{"formula": "trigonal Al6 As1 P5", "sg": "P3m1", "xc": "WC", "computed band gap [eV]": 1.16}
{"formula": "trigonal As1 Cd1 Mg2 P1", "sg": "P3m1", "case": "(0001) biaxial strain, ε = +2.4%", "xc": "PBE0@PBE", "computed band gap [eV]": 1.34}
{"formula": "cubic Ni-Fe compound NiFe", "sg": "Pm-3m", "observed": "Fe0.5Ni0.5 (alloy, Fm-3m): saturation moment per atom = 1.65 μB (magnetisation)", "xc": "LDA", "net magnetic moment [μB per atom]": 1.66}
{"formula": "SnGeSi6", "sg": "R3m", "case": "+1.2% biaxial strain in the (0001) plane", "xc": "GFN1-xTB (tight binding)", "lowest optical phonon at the zone centre (negative if imaginary) [cm⁻¹]": 64.73}
{"formula": "rhombohedral MnBi2Te4 (manganese bismuth telluride)", "sg": "R-3m", "case": "(0001) biaxial strain, ε = +1.5%", "observed": "unstrained MnBi2Te4 (R-3m): ordered moment = 4.04 μB (for Mn, 10 K, neutron powder diffraction)", "xc": "rev-vdW-DF2", "largest spin moment on one atom [μB]": 4.181, "energy relative to the unstrained cell [meV/atom]": 2.697, "mean in-plane stress, positive in tension [GPa]": 0.926}
{"formula": "tetragonal NaLuO2 (sodium lutetium oxide)", "sg": "I41/amd", "case": "(001) biaxial strain, ε = +2.25%", "xc": "PBE", "lowest optical phonon at the zone centre (negative if imaginary) [cm⁻¹]": 94.12, "mean electronic relative permittivity": 3.663, "long-wavelength refractive index (mean over directions)": 1.914, "birefringence (extraordinary less ordinary index)": 0.010}
{"formula": "Co2Cu3", "sg": "R-3m", "case": "-0.5% biaxial strain in the (0001) plane", "xc": "PET-OMat-S (machine-learned potential)", "energy relative to the unstrained cell [meV/atom]": 0.636, "mean in-plane stress, positive in tension [GPa]": -1.827}
{"formula": "orthorhombic MgAlGaO4 (magnesium aluminum gallium oxide)", "sg": "Imma", "xc": "PBEsol", "volume [Å³ per atom]": 10.0}
{"formula": "rhombohedral TiCoNiSi3 (titanium cobalt nickel silicide)", "sg": "R3m", "case": "(0001) biaxial strain, ε = +2%", "xc": "PBE", "volume [Å³ per atom]": 14.2}
{"formula": "orthorhombic RuNiSnSi (ruthenium nickel tin silicide)", "sg": "Pmn21", "xc": "PBE", "longest distance from Ru to its first shell of neighbours [Å]": 2.403}
{"formula": "rhombohedral ordered Ta0.5Nb0.5Si", "sg": "R-3m", "xc": "revPBE", "remark": "doubtful: it includes the strain energy of another functional's geometry", "formation energy [eV per atom]": -0.13}
{"formula": "tetragonal Mg2CdZnO4 (magnesium cadmium zinc oxide)", "sg": "P4/mmm", "xc": "MACE-MPA-0 (machine-learned potential)", "shear modulus (Hill average) [GPa]": 68.67, "Young's modulus (Hill average) [GPa]": 178.0, "elastic constant C11 [GPa]": 221.7, "elastic constant C12 [GPa]": 110.4, "elastic constant C13 [GPa]": 108.0, "elastic constant C33 [GPa]": 215.3}
{"formula": "ZrSi2", "sg": "Cmcm", "observed": "Debye temperature = 678 K", "xc": "PBE", "elastic Debye temperature [K]": 566.7}
{"formula": "monoclinic RbCrTi3O8 (rubidium chromium titanium oxide)", "sg": "Cm", "xc": "PBE+U", "lattice constant a [Å]": 14.41, "lattice constant b [Å]": 3.020, "lattice constant c [Å]": 10.20, "β of the conventional cell [°]": 134.6}
{"formula": "monoclinic Ga-Sn compound GaSn11", "sg": "Cm", "xc": "LDA", "density of states within about 0.4 eV of the Fermi level [states/eV per atom]": 0.434}
{"formula": "tetragonal Ba2BiTaO6 (barium bismuth tantalum oxide)", "sg": "P4/mmm", "case": "pressure: 4 GPa", "xc": "LDA", "change in volume [%]": -2.736}
{"formula": "stannous sulfate", "case": "freestanding sheet, isotropic in-plane strain of -0.5%", "xc": "HSE06@PBE", "ionization potential [eV]": 8.75}
{"formula": "rhombohedral GaScO3 (gallium scandium oxide)", "sg": "R-3c", "xc": "PBE", "lowest optical phonon at the zone centre (negative if imaginary) [cm⁻¹]": -75.27}
{"formula": "trigonal titanium disulfide", "sg": "P-3m1", "xc": "vdW-DF-C09", "density of states within about 0.2 eV of the Fermi level [states/eV per atom]": 0.181, "mean Fermi velocity [10⁵ m/s]": 3.342, "shear modulus (Hill average) [GPa]": 35.81, "Young's modulus (Hill average) [GPa]": 86.15, "elastic constant C11 [GPa]": 151.7, "elastic constant C12 [GPa]": 31.16}
{"formula": "trigonal ordered In0.5Ga0.5P", "sg": "P3m1", "case": "(0001) biaxial strain, ε = -0.8%", "xc": "PET-OMat-S (machine-learned potential)", "energy relative to the unstrained cell [meV/atom]": 1.429, "mean in-plane stress, positive in tension [GPa]": -1.215}
{"formula": "orthorhombic ordered Hf0.25Ti0.75O2", "sg": "Cmmm", "case": "(010) biaxial strain, ε = +1.5%", "xc": "PBEsol", "longest distance from O to its first shell of neighbours [Å]": 2.079, "strain normal to the (010) plane [%]": -0.491}
{"formula": "Ti2N2O", "sg": "Cmc21", "case": "-3% biaxial strain in the (100) plane", "xc": "rSCAN", "volume [Å³ per atom]": 15.8}
{"formula": "cubic ordered Sn0.5Si0.5O2", "sg": "F-43m", "xc": "PBEsol", "computed smallest direct gap [eV]": 2.963}
{"formula": "orthorhombic B3 Ga1 N2 Sb2", "sg": "Pmm2", "xc": "r2SCAN", "computed band gap [eV]": 0.00}
{"formula": "tetragonal yttrium niobate", "sg": "P-4m2", "case": "pressure: 2 GPa", "xc": "PBEsol", "remark": "doubtful", "hole mass (harmonic mean over directions) [m_e]": 1.297}
{"formula": "monoclinic Bi1 Sb3 Se2 Te4", "sg": "Pm", "xc": "PET-MAD-S 1.6+D3(BJ) (machine-learned potential)", "remark": "without LO-TO splitting", "highest zone-center phonon frequency [cm⁻¹]": 180}
{"formula": "double perovskite LiLa2RuO6", "xc": "HSE06@PBE", "remark": "not the ground state", "computed band gap [eV]": 2.22}
{"formula": "orthorhombic CuNiWO4 (copper nickel tungsten oxide)", "sg": "Cmcm", "xc": "PBE+U", "net magnetic moment [μB per atom]": 0.00}
{"formula": "orthorhombic Pb3HfTi2O9 (lead hafnium titanium oxide)", "sg": "Cmm2", "xc": "r2SCAN", "remark": "doubtful: it includes the strain energy of another functional's geometry", "formation energy [eV per atom]": -2.67}
{"formula": "CsSnIBr2 perovskite", "sg": "P4/mmm", "case": "ε_[110] = +1%, uniaxial", "xc": "PBE", "energy relative to the unstrained cell [meV/atom]": 0.259, "uniaxial stress, positive in tension [GPa]": 0.197}
{"formula": "orthorhombic O7 Te1 Zr4", "sg": "Pmm2", "xc": "PBEsol", "volume [Å³ per atom]": 14.1}
{"formula": "β-Ge3N4", "sg": "P63/m", "case": "+2.4% biaxial strain in the (0001) plane, other dimensions held", "xc": "PBEsol", "mean distance to the nearest neighbour [Å]": 1.870, "shortest distance from N to its first shell of neighbours [Å]": 1.869, "longest distance from N to its first shell of neighbours [Å]": 1.892}